First-principles data

- Cu4TiS4 (space group I-42m, no. 121), under biaxial strain of -3% in the (001) plane: PET-OMAD-S+D3(BJ) (machine-learned potential) E(ε) − E(0) 10.99 meV atom⁻¹, half-trace of the in-plane stress tensor (compression negative) -3.756 GPa
- SiH (space group P-3m1, no. 164), under biaxial strain of -1% in the (0001) plane: r2SCAN+D3(BJ) average electron effective mass 0.30 mₑ
- Al3InAs4 (space group P-43m, no. 215), lattice fixed to that of InGa3As4: LDA min. optical phonon freq. at Γ (imag. as negative) 68.95 cm-1
- AlGa4As5 (space group I-4, no. 82): PBEsol bulk modulus K 70 GPa
- hcp Ni, uniaxially strained by +0.8% along [1-100]: MACE-MPA-0 (machine-learned potential) min. optical phonon freq. at Γ (imag. as negative) 134.3 cm-1
- Hf3W3CN5 (space group P3m1, no. 156): PBE density of states within about 0.4 eV of the Fermi energy 0.423 states/eV per atom
- BaNiF4 (space group Cmc21, no. 36): PET-OMat-S (machine-learned potential) volume 15 Å^3/atom; vs lab value: volume 14.59 Å³/atom (296 K, diffraction)
- SrTiO3 (space group R3m, no. 160): GW (G₀W₀@PBE) theoretical bandgap energy 3.7 eV; vs lab value: SrTiO3 (cubic perovskite, Pm-3m): band gap 3.3 eV (indirect, approximate)